DFT results

DFT-r2SCAN gives V5Ni [Cmmm] (remark: without LO-TO splitting) a highest zone-center phonon frequency of 306 cm-1.

DFT (LDA) gives CsO4Br [F-43m] a formation energy of -0.68 eV/atom.

RPA@r2SCAN predicts that MgTiIrGa [F-43m] has a formation energy of -0.59 eV/atom.

MACE-MPA-0 (machine-learned potential) gives Ta3MoSi2 [Fmm2] a volume of 15.5 Å³/atom.

DFT (LDA) gives MnFe2 [Cmcm] (biaxially strained by +2.4% in the (100) plane) a density of states within about 0.2 eV of the Fermi level of 1.279 states/eV per atom.

EAM (force field) gives WMo2Pt [P4/mmm] a shear modulus (Hill average) of 32.01 GPa, a Young's modulus (Hill average) of 89.57 GPa, an elastic constant C11 of 174.8 GPa, an elastic constant C12 of 137.5 GPa, an elastic constant C13 of 138.8 GPa and an elastic constant C33 of 157.0 GPa.

DFT-PBEsol gives TiNbRu2 [P4/mmm] (+1.2% [100]/[001] shear strain) (remark: without LO-TO splitting) a highest zone-center phonon frequency of 258 cm-1.

DFT-PBEsol predicts that ordered Ti2BiSb2.5As0.5 [Amm2] (biaxially strained by -2.4% in the (010) plane) (remark: without LO-TO splitting) has a highest zone-center phonon frequency of 304 cm-1.

rVV10 gives TiMnTe4 [P-3m1] (+1.5% [11-20]/[0001] shear strain) a lowest optical phonon at the zone centre (negative if imaginary) of 22.93 cm⁻¹.

RPA@r2SCAN predicts that BeZn3O4 [I-42m] has a formation energy of -2.03 eV/atom.

SevenNet-0+D3(BJ) (machine-learned potential) gives orthorhombic antimony selenide [Pnma] (biaxially strained by -2% in the (010) plane) (remark: without LO-TO splitting) a highest zone-center phonon frequency of 194 cm-1. Measurements on Sb2Se3 (Pnma) find a highest zone-centre phonon of 213 cm⁻¹ (at 300 K, by Raman spectroscopy, on a single crystal).

DFT-r2SCAN predicts that MgFeNi2C [P4/mmm] (-0.5% uniaxial strain along [100]) (remark: doubtful; without LO-TO splitting) has a highest zone-center phonon frequency of 595 cm-1.

DFT-r2SCAN gives PtCu3 [Pm-3m] (+1.2% biaxial strain in the (001) plane) a calculated band gap of 0.00 eV. When unstrained PtCu3 (ordered L1_2, Pm-3m) is measured, the band gap is 0 eV (metallic, no gap).

DFT-PBEsol predicts that Ba2CaTe3 [P-3m1] has a static dielectric constant of 13.0.

DFT-HSE06 predicts that ordered In0.25Ga0.75P0.5Sb0.5 [P-4m2] (-3% biaxial (001) strain at constant perpendicular cell length) has a mean distance to the nearest neighbour of 2.471 Å, a shortest distance from P to its first shell of neighbours of 2.387 Å and a longest distance from P to its first shell of neighbours of 2.518 Å.

DFT-r2SCAN predicts that ordered In0.2Al0.8P0.2Sb0.8 [I-4] has a hole mass (harmonic mean over directions) of 0.238 m_e.